Compound	Symmetry	Case	Functional	Remark	Result	experiment
rhombohedral CMgN$_{2}$	No. 166	-1.2% (0001) biaxial strain	PBEsol	-	harmonic mean of the directional hole effective masses 1.156 m_e; isotropic shear modulus μ (Hill approximation) 24.07 GPa; Hill-averaged Young's modulus 67.32 GPa; second-order elastic constant C$_{11}$ 159.2 GPa; second-order elastic constant C$_{12}$ 50.87 GPa	-
cubic Ni$_{4}$Sn$_{4}$Ti$_{3}$Zr	No. 215	-	PBEsol	-	harmonic mean of the directional hole effective masses 0.852 m_e; isotropic shear modulus μ (Hill approximation) 74.45 GPa; Hill-averaged Young's modulus 188.9 GPa; highest zone-center phonon frequency of the computed cell 263.4 1/cm; mixing energy relative to TiNiSn and ZrNiSn in the F-43m structure 14.07 meV atom⁻¹; ν$_{H}$ 0.269	Ti0.75Zr0.25NiSn (alloy, half-Heusler, F-43m): shear modulus = 70.2 GPa (isotropic polycrystal, printed as c44, RUS), Young's modulus = 178.2 GPa (polycrystal, RUS), Poisson's ratio = 0.268 (polycrystal, RUS)
cubic Cs$_{3}$F$_{4}$Rb	No. 221	-	PBE	doubtful	harmonic mean of the directional hole effective masses 2.159 m_e	-
rhombohedral CP$_{2}$Sr	No. 166	-	rev-vdW-DF2	-	harmonic mean of the directional hole effective masses 0.250 m_e; second-order elastic constant C$_{11}$ 32.39 GPa; second-order elastic constant C$_{12}$ 24.69 GPa; second-order elastic constant C$_{13}$ 24.75 GPa; second-order elastic constant C$_{33}$ 58.13 GPa	-
tetragonal AlGaP$_{2}$	No. 115	-	MS2	-	harmonic mean of the directional hole effective masses 0.309 m_e	-
cubic Cu$_{2}$O	No. 224	-0.5% (001) biaxial strain	rev-vdW-DF2	-	harmonic mean of the directional hole effective masses 0.413 m_e; strain energy E$_{s}$ 0.104 meV atom⁻¹; direction-averaged in-plane stress σ$_{ip}$ (positive for tension) -0.240 GPa	unstrained Cu2O (Pn-3m): hole mass = 0.7 m_e
w-BN	P63mc	at 7.5 GPa	PBE	-	harmonic mean of the directional hole effective masses 0.696 m_e	-
rock-salt NaCl	Fm-3m	at 4 GPa	SCAN	-	harmonic mean of the directional hole effective masses 1.161 m_e	-
matlockite (ClFPb)	-	-	GLLB-SC	-	harmonic mean of the directional hole effective masses 1.094 m_e	-
InAlP2	P-4m2	+0.8% biaxial strain in the (100) plane	PBEsol	-	harmonic mean of the directional hole effective masses 0.242 m_e; isotropic shear modulus μ (Hill approximation) 38.05 GPa; Hill-averaged Young's modulus 97.24 GPa; strain energy E$_{s}$ 1.342 meV atom⁻¹; direction-averaged in-plane stress σ$_{ip}$ (positive for tension) 1.179 GPa	-
orthorhombic CdS	No. 36	-	PBE	-	harmonic mean of the directional hole effective masses 0.336 m_e	CdS (wurtzite, P63mc): hole mass = 0.8 m_e
rock-salt ClLi	-	-	LDA	doubtful	harmonic mean of the directional hole effective masses 1.096 m_e	-
cubic Cl$_{4}$Cs$_{3}$K	No. 221	-	PBEsol	doubtful	harmonic mean of the directional hole effective masses 1.598 m_e	-
trigonal Cl$_{3}$CsRb$_{2}$	No. 164	-	PBEsol	doubtful	harmonic mean of the directional hole effective masses 1.491 m_e	-
OZn	-	under an applied pressure of 2 GPa	PBEsol	-	harmonic mean of the directional hole effective masses 0.416 m_e; isotropic shear modulus μ (Hill approximation) 37.81 GPa; Hill-averaged Young's modulus 105.0 GPa; second-order elastic constant C$_{11}$ 209.3 GPa; second-order elastic constant C$_{12}$ 136.5 GPa	OZn (P63mc) at ambient pressure: C11 = 209.7 GPa (single crystal, 300 K), C12 = 121.1 GPa (single crystal, 300 K); OZn (wurtzite, P63mc) at ambient pressure: hole mass = 0.59 m_e, Young's modulus = 124 GPa; OZn (zincite, P63mc) at ambient pressure: shear modulus = 46.8 GPa (single crystal, 298 K)
T2-Al$_{2}$C$_{2}$Mg	No. 164	+1.6% (11-20) biaxial strain	PBEsol	doubtful	harmonic mean of the directional hole effective masses 0.612 m_e	-